At the LDA level, a (112̄0)-oriented InGaNSb surface in P3m1 (3.9 Å film) (remark: doubtful: it includes the strain energy of another functional's geometry) shows a surface formation energy of 0.37 J m⁻². At the GGA-PBE level, the (11-20) surface of ZrSiC2 in P3m1 (8.3 Å film) (remark: doubtful: it includes the strain energy of another functional's geometry) shows a surface formation energy of 1.15 J m⁻². According to LDA, a (101)-oriented Fe₂B surface in I4/mcm (8.0 Å film) (remark: doubtful: it includes the strain energy of another functional's geometry) has a surface formation energy of 3.41 J m⁻². At the HSE06@PBE level, a (110)-oriented fluorite CdF₂ surface in Fm3̄m (5.6 Å film) shows a calculated bandgap energy of 5.05 eV. In experiments on bulk CdF2 (cubic fluorite, Fm-3m), the band gap is 8.0 eV. At the LDA level, Fe₃CoB₂ in Fmm2 shows a formation energy from the elements of -0.40 eV atom⁻¹. According to PBE+D3(BJ), HfZrS₄ in P2/m has a calculated bandgap energy of 0.71 eV. At the GGA-PBEsol level, a thin film exposing the (001) face of HfO₂ (about 10 Å thick) shows an electron affinity χ of 3.64 eV. According to GGA-PBE, the (111) surface of Au3Cd in Pm-3m (9.7 Å film) (remark: doubtful) has a mean density of states in a window of roughly ±0.2 eV centred on E_F of 0.298 states/eV per atom. According to GGA-PBE, Zn₃Sb₂P₄ in P4̄3m has a mean density of states in a window of roughly ±0.4 eV centred on E_F of 0.222 states/eV per atom, a G_VRH of 6.45 GPa, a Young's modulus (Voigt–Reuss–Hill average) of 18.61 GPa, a stiffness matrix element C11 of 74.64 GPa, a stiffness matrix element C12 of 43.74 GPa and a stiffness matrix element C44 of 3.26 GPa. According to TPSS, Sr₂CaMgC₄O₁₂ in Pm (remark: doubtful: it includes the strain energy of another functional's geometry) has a ΔH_mix relative to SrCaC₂O₆ (Pmc21) and SrMgC₂O₆ (Pmc21) of -6.197 meV atom⁻¹. According to GGA-PBE, SiGe in Pm has a formation energy from the elements of 0.03 eV atom⁻¹. According to PBE+D3(BJ), a freestanding sheet of In₂Sb₂S₃Te₃ in Cm (1 layer) has a calculated bandgap energy of 0.33 eV. At the rev-vdW-DF2 level, a freestanding sheet of CrSiTe₃ in R3̄ (1 layer) shows a net magnetic moment μ of 0.60 μ_B/atom. According to MEAM (force field), Cr₃Fe₂ in C2/m has a bulk modulus B of 188 GPa. At the HSE level, Li2PdH4 in I4/mmm shows a calculated lowest direct band-gap energy E_dir of 3.330 eV. At the vdW-DF2 level, a (101̄0)-oriented Mg₃SeTe₂ surface in P6₃mc (7.8 Å film) shows an electron affinity χ of 3.45 eV. At the GGA-PBEsol level, gallium-site indium (In_{Ga}) (site 2 of 3) in GaAlSb₂ in Pm (1 in 6) shows a ΔE_sub of 0.17 eV. According to GGA-PBE, aluminum-site gallium (Ga_{Al}) (next to 9 Al and 3 Mo) in MoAl₅ in R3̄c (10% Ga) has a mean density of states in a window of roughly ±0.4 eV centred on E_F of 0.259 states/eV per atom. According to rSCAN, a (110)-oriented zinc-blende GaP surface in F4̄3m (3.9 Å film) has an electron affinity χ of 3.78 eV. Experiment gives the (110) surface of GaP (F-43m) an electron affinity of 3.74 eV ((110) face, photoemission ionisation energy less the band gap). At the GGA-PBE level, a neutral Ti-on-Sr antisite in cubic SrTiO3 in Pm-3m (40-atom cell) shows a M_tot per cell of 1.998 μB and a largest local spin magnetic moment μ_spin of 1.511 μB. At the HSE level, neutral tungsten on the magnesium site (W_{Mg}) in tetragonal Sr₂MgWO₆ (40-atom cell) (remark: doubtful: the moment doesn't fit the electron count, so bands are partly filled on this k-mesh) shows a calculated width of the largest electronic gap close to E_F of 2.971 eV, a calculated electronic gap between occupied and empty levels of 0.000 eV, a M_tot per cell of 1.5 μB and a largest local spin magnetic moment μ_spin of 0.722 μB. Experimentally, undoped Sr2MgWO6 (I4/m) has an optical gap of 3.6 eV (onset of absorption, approximate). According to PBE+D3, tellurium-site bismuth (Bi_{Te}) in orthorhombic CuTe (12.5% Bi) has a mean density of states in a window of roughly ±0.4 eV centred on E_F of 0.400 states/eV per atom. At the r²SCAN level, a (100)-oriented anatase-type SnO₂ surface (8.0 Å film) shows an electron affinity χ of 5.01 eV. When SnO2 (P42/mnm) is measured, the electron affinity is 4.9 eV. At the GGA-PBE level, Au3AgIn in P3m1 (remark: doubtful: the k-mesh, or the interpolation on it, may be too coarse) shows a mean density of states in a window of roughly ±0.2 eV centred on E_F of 0.330 states/eV per atom.